We ran hybrid DFT (HSE06) on K₂Ag₂ThS₄ [C2/m] and found that its theoretical energy gap is 2.39 eV. We ran HSEsol on Sc₂RuP [Amm2] and found that its theoretical energy gap is 0.00 eV. When Cu2GaAlO4 [P-3m1] is calculated with PET-OMAD-S (machine-learned potential), the Hill-averaged shear modulus GH is 64.30 GPa, the isotropic Young's modulus in the Voigt–Reuss–Hill (VRH) scheme is 171.4 GPa, the elastic stiffness c11 is 257.2 GPa, the elastic stiffness c12 is 86.92 GPa, the elastic stiffness c13 is 100.0 GPa and the elastic stiffness c33 is 526.4 GPa. We ran hybrid DFT (HSE06) on Mg5CdS6 [C2/m] and found that its average distance from the Mg site to its 6 nearest neighbors is 2.611 Å. We ran DFT (r2SCAN) on Hf3ZrC [Pm-3m] and found that its Hill-averaged shear modulus GH is 60.01 GPa, its isotropic Young's modulus in the Voigt–Reuss–Hill (VRH) scheme is 158.0 GPa, its elastic stiffness c11 is 215.8 GPa, its elastic stiffness c12 is 107.2 GPa, its elastic stiffness c44 is 64.17 GPa and its Hill-averaged Poisson ratio is 0.316. When Ti₅In [P6̄2m] (+1% biaxial strain in (0001), no Poisson relaxation) is calculated with DFT (r2SCAN), the frequency of the lowest Γ-point optical mode (negative values denote imaginary frequencies) is 119.5 cm^-1. When MgZnO₂ [P6₃mc] (pressure: 6 GPa) is calculated with DFT (r2SCAN), the theoretical min. direct gap is 2.339 eV. Measurements on MgZnO2 (alloy, P63mc) find a band gap of 4.5 eV (film). When Y2Cu2Zn [Immm] is calculated with DFT (r2SCAN), the density of states within about 0.2 eV of the Fermi energy is 0.764 states/eV per atom, the directionally averaged bare plasma frequency is 4.128 eV and the ρ0λ averaged over transport directions is 12.83 10⁻¹⁶ Ω m². When YTaAs [I4/mmm] (ε_biax = +1.5% in the (001) plane) is calculated with PET-OMAD-S (machine-learned potential), the strain energy per atom is 6.276 meV/atom and the average in-plane stress (tensile positive) is 3.328 GPa. When Ni₄AgIn [Cmmm] is calculated with DFT-PBEsol, the volume is 12.8 Å³/atom. We ran DFT-PBEsol on zinc-blende BeTe ([001] axis strained uniaxially by -0.5%) and found that its orientation-averaged phonon thermal conductivity at 300 K is 86.11 W/m-K, its lattice thermal conductivity κ⊥ (normal to c) at 300 K is 86.62 W/m-K, its lattice thermal conductivity in the c direction at 300 K is 85.09 W/m-K and its mean phonon thermal conductivity κph at 300 K, excluding phonon-isotope scattering is 176.8 W/m-K. We ran hybrid DFT (HSE06) on high-temperature Ru₂Ge₃ (pressure: 6 GPa) and found that its theoretical energy gap is 0.74 eV. In experiments on Ru2Ge3 (high-temperature, P-4c2) at ambient pressure, the band gap is 0.34 eV (thermal gap).